In the lab, NaNbO3 (orthorhombic perovskite, Pbcm) shows a formation enthalpy of -1299 kJ/mol (powder, 298 K, oxide melt solution calorimetry with thermochemical cycle). Within LDA, T1-phase sodium niobate (remark: doubtful: it includes the strain energy of another functional's geometry) is found to have an energy of formation of -2.85 eV/atom.
MoNbRe2 (C2/m) was studied in PBEsol, where its energy of formation equals -0.04 eV/atom.
rhombohedral GeO6Sn2Zn (No. 146) was studied in PBEsol, where its energy of formation equals -1.47 eV/atom.
Within vdW-DF-C09, orthorhombic O2PtS2Sr2 (No. 44) is found to have an energy of formation of -1.70 eV/atom.
Lu2TaNbO8 (P2) was studied in PBEsol, where its energy of formation equals -3.28 eV/atom.
Within r²SCAN+D3(BJ), rhombohedral AlAsGaSb (No. 160) is found to have an energy of formation of -0.36 eV/atom.
Within PBEsol, tetragonal AlGaIn2Sb4 (No. 82) is found to have an energy of formation of -0.10 eV/atom.
Within PBE, hexagonal COSc2 (No. 187) is found to have an energy of formation of -1.79 eV/atom.
Within PET-OMat-S (machine-learned potential), trigonal GaN2Sb (No. 156) (remark: doubtful: it includes the strain energy of another functional's geometry) is found to have an energy of formation of 0.21 eV/atom.
trigonal GdO3Sc (No. 156) was studied in r²SCAN (remark: doubtful: it includes the strain energy of another functional's geometry), where its energy of formation equals -3.71 eV/atom.
Experimentally, GaS (P63/mmc) has a formation enthalpy of -209.3 kJ/mol (298 K). Within r²SCAN+rVV10, GaS (P63mc) is found to have an energy of formation of -0.83 eV/atom.
Within r²SCAN, trigonal C4HfMoSi2 (No. 156) is found to have an energy of formation of -0.02 eV/atom.
Within AM05, AlGa4P3As2 (R3m) is found to have an energy of formation of -0.39 eV/atom.
Within LDA, IrRuSi2 (Pmn21) (remark: doubtful: it includes the strain energy of another functional's geometry) is found to have an energy of formation of -0.66 eV/atom.
bismutocolumbite (bismuth niobate) was studied in PBE (remark: doubtful: it includes the strain energy of another functional's geometry), where its energy of formation equals -2.14 eV/atom.
orthorhombic S4SnZr (No. 65) was studied in PET-OMat-S (machine-learned potential), where its energy of formation equals -0.83 eV/atom.